Within GFN1-xTB (tight binding), TiSi3C4 (space group P-4m2) (-1% biaxial strain in the (001) plane) is found to have a directionally averaged hole effective mass (harmonic mean) of 1.159 m0, a strain energy of 2.166 meV/atom and an avg. in-plane stress (+ = tension) of -3.087 GPa.

Within DFT-PBEsol, 3C-carborundum (at 10 GPa) is found to have a directionally averaged hole effective mass (harmonic mean) of 0.504 m0, a Hill shear modulus of 195.4 GPa, a modulus of elasticity (Hill average) of 468.4 GPa, a C11 of 427.7 GPa and a C12 of 174.1 GPa. As measured, SiC (3C, F-43m) at ambient pressure has a hole mass of 0.45 m_e. As measured, SiC (F-43m) at ambient pressure has a C11 of 395 GPa. As measured, SiC (zinc blende (3C, beta), F-43m) at ambient pressure has a C12 of 142 GPa (quoted earlier experiment). As measured, SiC (β (3C), F-43m) at ambient pressure has a Young's modulus of 480 GPa (single crystal, whiskers, along whisker axis). As measured, SiC (β, ZnS type, F-43m) at ambient pressure has a shear modulus of 168 GPa.

Within rev-vdW-DF2, Sr2ZnP2 (space group I4/mmm) is found to have a directionally averaged hole effective mass (harmonic mean) of 0.393 m0, a C11 of 81.43 GPa, a C12 of 27.36 GPa, a C13 of 7.67 GPa and a C33 of 94.24 GPa.

ZrSiC2 (space group R3m) was studied in mBJ, where its directionally averaged hole effective mass (harmonic mean) equals 0.778 m0.

zinc-blende InP (space group F-43m) (+1% biaxial strain in the (111) plane) was studied in DFT (LDA), where its directionally averaged hole effective mass (harmonic mean) equals 0.086 m0, its strain energy equals 2.246 meV/atom and its avg. in-plane stress (+ = tension) equals 1.424 GPa. As measured, unstrained InP (F-43m) has a hole mass of 0.56 m_e (300 K).

GeSiC2 (space group P-4m2) (+1% uniaxial strain along [001]) was studied in vdW-DF-cx, where its directionally averaged hole effective mass (harmonic mean) equals 0.405 m0, its strain energy equals 0.967 meV/atom and its longitudinal stress in uniaxial tension (+) or compression (−) equals 2.790 GPa.

antifluorite dilithium telluride (space group Fm-3m) (+2.4% uniaxial strain along [111]) was studied in DFT-PBEsol, where its directionally averaged hole effective mass (harmonic mean) equals 0.455 m0, its strain energy equals 1.997 meV/atom and its longitudinal stress in uniaxial tension (+) or compression (−) equals 1.186 GPa.

TiSi2C3 (space group I-4m2) was studied in DFT-PBEsol, where its directionally averaged hole effective mass (harmonic mean) equals 0.708 m0.

Within DFT-PBEsol, magnesium thioaluminate (MgAl2S4) (space group Fd-3m) is found to have a directionally averaged hole effective mass (harmonic mean) of 0.802 m0.

cubic barium difluoride was studied in LAK (remark: doubtful), where its directionally averaged hole effective mass (harmonic mean) equals 3.738 m0.

BeZnS2 (space group P3m1) (+2% uniaxial strain along [0001]) was studied in LDA (VWN), where its directionally averaged hole effective mass (harmonic mean) equals 0.523 m0.

wurtzite ZnO (space group P63mc) (+0.75% biaxial strain in the (0001) plane) was studied in DFT (LDA), where its directionally averaged hole effective mass (harmonic mean) equals 0.500 m0, its strain energy equals 0.844 meV/atom and its avg. in-plane stress (+ = tension) equals 1.611 GPa. As measured, unstrained ZnO (wurtzite, P63mc) has a hole mass of 0.59 m_e (single value).

Within PBE+D3(BJ), w-aluminium nitride is found to have a directionally averaged hole effective mass (harmonic mean) of 0.668 m0.

Within TASK, rocksalt barium monoselenide (space group Fm-3m) (-1.5% uniaxial strain along [110]) is found to have a directionally averaged hole effective mass (harmonic mean) of 0.615 m0.

Within DFT-r2SCAN, AlBP2 (space group P3m1) is found to have a directionally averaged hole effective mass (harmonic mean) of 0.412 m0.

Within DFT (LDA), ZnTe (space group F-43m) (at 2 GPa) is found to have a directionally averaged hole effective mass (harmonic mean) of 0.193 m0. In experiments on ZnTe (zincblende, F-43m) at ambient pressure, the hole mass is 0.65 m_e.

Ca2ZnN2 (space group I4/mmm) was studied in DFT-PBE, where its directionally averaged hole effective mass (harmonic mean) equals 0.787 m0.

rocksalt magnesia (-1.6% uniaxial strain along [001]) was studied in DFT-PBEsol, where its directionally averaged hole effective mass (harmonic mean) equals 0.842 m0, its strain energy equals 2.172 meV/atom and its longitudinal stress in uniaxial tension (+) or compression (−) equals -4.534 GPa.

calcium carbodiimide (CaCN2) (space group R-3m) was studied in DFT-PBEsol, where its directionally averaged hole effective mass (harmonic mean) equals 0.821 m0, its Hill shear modulus equals 19.58 GPa, its modulus of elasticity (Hill average) equals 54.02 GPa, its C11 equals 103.0 GPa and its C12 equals 38.44 GPa.

lead titanium oxide (PbTiO3) (space group P4mm) (at 8 GPa) was studied in DFT-PBE, where its directionally averaged hole effective mass (harmonic mean) equals 0.452 m0.

BPSe4 (space group I-4) was studied in DFT-r2SCAN, where its directionally averaged hole effective mass (harmonic mean) equals 0.434 m0.

zincblende cuprous chloride (space group F-43m) was studied in GFN1-xTB (tight binding), where its directionally averaged hole effective mass (harmonic mean) equals 2.398 m0. Experiment gives it a hole mass of 2 m_e (from emission band temperature shift, exciton-electron collision emission).

Within PW91, cubic caesium cadmium bromide (remark: doubtful) is found to have a directionally averaged hole effective mass (harmonic mean) of 1.206 m0.

Within PBEsol+U, MgZnSe2 (space group R-3m) (remark: doubtful) is found to have a directionally averaged hole effective mass (harmonic mean) of 0.539 m0.

Rb2NaRhF6 (space group Fm-3m) was studied in vdW-DF-cx (remark: doubtful), where its directionally averaged hole effective mass (harmonic mean) equals 6.789 m0.

Within GLLB-SC, rock-salt CsF (space group Fm-3m) (-1% biaxial strain in the (001) plane) (remark: doubtful) is found to have a directionally averaged hole effective mass (harmonic mean) of 2.209 m0.

HfSiC2 (space group P3m1) (+1.6% biaxial strain in the (0001) plane) was studied in revPBE, where its directionally averaged hole effective mass (harmonic mean) equals 2.325 m0, its strain energy equals 4.977 meV/atom and its avg. in-plane stress (+ = tension) equals 3.639 GPa.

MgZn2O3 (space group I-4m2) (+4.5% uniaxial strain along [001]) was studied in PBE+D3(BJ), where its directionally averaged hole effective mass (harmonic mean) equals 0.681 m0.

potassium tetrabromopalladate (K2PdBr4) (space group P4/mmm) was studied in DFT-PBEsol (remark: doubtful), where its directionally averaged hole effective mass (harmonic mean) equals 3.335 m0.

Within rSCAN, hexagonal trisodium antimonide (-2% biaxial strain in the (0001) plane) is found to have a directionally averaged hole effective mass (harmonic mean) of 0.327 m0, a strain energy of 4.587 meV/atom and an avg. in-plane stress (+ = tension) of -1.297 GPa.

Within WC, GeSi3 (space group P3m1) (-0.8% biaxial strain in the (0001) plane) is found to have a directionally averaged hole effective mass (harmonic mean) of 0.206 m0.

Within DFT-r2SCAN, Li3Sb (space group Fm-3m) (+1.8% shear strain between [001] and [110]) is found to have a directionally averaged hole effective mass (harmonic mean) of 0.298 m0, a strain energy of 0.964 meV/atom and a τ_shear of 0.954 GPa.